{"compound": "As2C2Nb3Ti", "space_group": "No. 156", "method": "PET-MAD-S 1.6 (machine-learned potential)", "E_form [eV/atom]": -0.86}
{"compound": "MgCd4O5", "space_group": "I-4", "method": "DFT (PBEsol)", "E_form [eV/atom]": -1.35}
{"compound": "ITeV", "space_group": "No. 11", "method": "PET-OMat-S+D3(BJ) (machine-learned potential)", "E_form [eV/atom]": -0.50}
{"compound": "ZrTiTeSe2S", "space_group": "P2/m", "method": "rev-vdW-DF2", "E_form [eV/atom]": -1.21}
{"compound": "Cd3MgS2Te2", "space_group": "No. 8", "method": "TM", "E_form [eV/atom]": -0.64}
{"compound": "BaNi2P3", "space_group": "No. 14", "method": "WC", "remark": "doubtful: it includes the strain energy of another functional's geometry", "E_form [eV/atom]": -0.73}
{"compound": "LaCO", "space_group": "C2/m", "method": "r2SCAN meta-GGA", "E_form [eV/atom]": -2.21, "measured": "formation enthalpy -1339 kJ/mol for La2O2C2 (CO equilibrium pressure over La2O3 + C)"}
{"compound": "Ti3Sn", "space_group": "Cmcm", "method": "vdW-DF3-opt2", "remark": "doubtful: it includes the strain energy of another functional's geometry", "E_form [eV/atom]": -0.32}
{"compound": "AuHS", "space_group": "No. 39", "system": "2D sheet, 1 layer", "method": "DFT-LDA", "remark": "doubtful: it includes the strain energy of another functional's geometry", "E_form [eV/atom]": -0.10}
{"compound": "Ni5Si", "space_group": "No. 65", "method": "HSE06 hybrid DFT", "remark": "doubtful: it includes the strain energy of another functional's geometry", "E_form [eV/atom]": -0.28}
{"compound": "Ag6Hf3TiZr2", "space_group": "No. 35", "method": "PET-OMat-S (machine-learned potential)", "E_form [eV/atom]": -0.11}
{"compound": "GeO4Ti", "space_group": "No. 14", "method": "SevenNet-0 (machine-learned potential)", "E_form [eV/atom]": -2.32}
{"compound": "CoGe2Ti2", "space_group": "No. 127", "method": "HSE06 hybrid DFT", "remark": "doubtful: it includes the strain energy of another functional's geometry", "E_form [eV/atom]": -0.46}
{"compound": "PbCd3Se4", "space_group": "Cm", "method": "DFT (PBEsol)", "E_form [eV/atom]": -0.48}
{"compound": "In2Pd3Sb", "space_group": "No. 63", "method": "r2SCAN meta-GGA", "E_form [eV/atom]": -0.51}
{"compound": "BiSbSe2Te", "space_group": "R3m", "method": "r²SCAN+D3(BJ)", "E_form [eV/atom]": -0.27}
{"compound": "Au8Sn", "space_group": "I4/mmm", "method": "PET-OMAD-S (machine-learned potential)", "E_form [eV/atom]": -0.03}
{"compound": "Sr3Pd2Ge4", "space_group": "C2/m", "method": "MACE-MPA-0 (machine-learned potential)", "E_form [eV/atom]": -0.69}
{"compound": "AlAu2Ga3Ti2", "space_group": "No. 69", "method": "r2SCAN meta-GGA", "E_form [eV/atom]": -0.46}
{"compound": "Hf2TiSnS8", "space_group": "C2/m", "system": "sheet, 1 layer", "method": "rVV10", "E_form [eV/atom]": -1.21}
{"compound": "La3Bi7", "space_group": "Cmmm", "method": "r²SCAN+SOC", "remark": "doubtful: it includes the strain energy of another functional's geometry", "E_form [eV/atom]": -0.71}
{"compound": "Mn4FeNi5", "space_group": "P4/mmm", "method": "DFT (PBEsol)", "E_form [eV/atom]": 0.06}
{"compound": "Cd2Mg4SSe6TeZn2", "space_group": "No. 8", "method": "PET-OMat-S (machine-learned potential)", "E_form [eV/atom]": -0.91}
{"compound": "MoO6W", "space_group": "No. 2", "method": "rev-vdW-DF2", "E_form [eV/atom]": -2.15}
{"compound": "AuCu4Zn4", "space_group": "No. 139", "method": "optB88-vdW", "remark": "doubtful: it includes the strain energy of another functional's geometry", "E_form [eV/atom]": -0.07}
{"compound": "BaLi2SiTe4", "space_group": "No. 121", "method": "r2SCAN meta-GGA", "E_form [eV/atom]": -1.06}
{"compound": "Al2CTa3", "space_group": "No. 213", "method": "N12", "E_form [eV/atom]": -0.53}
{"compound": "BiCuO3", "space_group": "No. 14", "method": "HSE06 hybrid DFT", "E_form [eV/atom]": -0.72}
{"compound": "Au2PRbSe4", "space_group": "No. 23", "method": "PET-MAD-S 1.6 (machine-learned potential)", "E_form [eV/atom]": -0.45}
{"compound": "Bi2Sb4Se4Te5", "space_group": "Cm", "system": "sheet, 1 layer", "method": "rVV10", "E_form [eV/atom]": -0.12}
{"compound": "Hf2Se6Sn", "space_group": "No. 12", "system": "2D sheet, 1 layer", "method": "optB86b-vdW", "remark": "doubtful: it includes the strain energy of another functional's geometry", "E_form [eV/atom]": -0.90}
{"compound": "AlGe3Ni2", "space_group": "No. 20", "method": "HSE06 hybrid DFT", "E_form [eV/atom]": -0.32}